Simulation summary

r2SCANh gives Rb2MgCdF6 (No. 225) (-1% (001) biaxial strain) a calculated band gap of 6.98 eV. LAK predicts that In4PAsSb2 (No. 121) (remark: doubtful: it includes the strain energy of another functional's geometry) has a formation energy of -0.35 eV/atom. vdW-DF-cx predicts that Hf3AlN2 (No. 71) has a formation energy of -1.10 eV/atom. Measurements on unstrained MgTe (P63mc) find a volume of 33.00 Å³/atom (diffraction). DFT-PBEsol predicts that MgTe (F-43m) (-3% uniaxial strain along [111]) has a volume of 32.9 Å³/atom. optB88-vdW+SOC predicts that BaVF6 (No. 148) has a magnetic moment of 0.12 μB/atom. Experimentally, Kr (solid, Fm-3m) has a band gap of 11.7 eV (20 K, optical absorption). B3PW91 predicts that Kr (P63/mmc) has a calculated band gap of 9.22 eV. BEEF-vdW gives SnSi7C2Ge6 (No. 160) (-1.6% (0001) biaxial strain) an energy relative to the unstrained cell of 6.403 meV/atom and a mean in-plane stress, positive in tension of -3.260 GPa. N12 predicts that Ag2BiAsSe4 (No. 74) has a density of states within about 0.4 eV of the Fermi level of 0.140 states/eV per atom. LAK gives Ru2AgCu5 (No. 156) (-3% strain applied along the [0001] axis) a volume of 13.5 Å³/atom. DFT-PBEsol predicts that Pb4S2SeTe (No. 156) has a hole mass (harmonic mean over directions) of 0.487 m_e, an elastic constant C11 of 48.53 GPa, an elastic constant C12 of 52.62 GPa, an elastic constant C13 of 16.87 GPa and an elastic constant C33 of 25.16 GPa. MS2 predicts that SrY2Cl8 (No. 123) (remark: doubtful: it includes the strain energy of another functional's geometry) has a formation energy of -2.45 eV/atom. TM gives CaLaY2Te4 (No. 74) (Imma configuration, 62% heteroatomic pairs) a density of states within about 0.4 eV of the Fermi level of 0.525 states/eV per atom and an energy relative to the P2/m order of 19.90 meV/atom. DFT-HSE06 predicts that CoIn6 (No. 123) (+1% strain applied along the [100] axis) has a density of states within about 0.2 eV of the Fermi level of 0.480 states/eV per atom, an energy relative to the unstrained cell of 0.541 meV/atom and a uniaxial stress, positive in tension of 0.671 GPa. Experimentally, Y3Ga5O12 (Ia-3d) has a band gap of 6.6 eV (garnet, 298 K). r2SCANh predicts that Y3Ga5O12 (Ia-3d) has a calculated smallest direct gap of 5.220 eV. rMS-RPBEl predicts that Ga3Sb4BN8 (No. 156) has a density of states within about 0.4 eV of the Fermi level of 0.243 states/eV per atom. DFT-r2SCAN gives LiLaPd (No. 189) (lattice parameters set to MgLaPd values) a calculated band gap of 0.00 eV.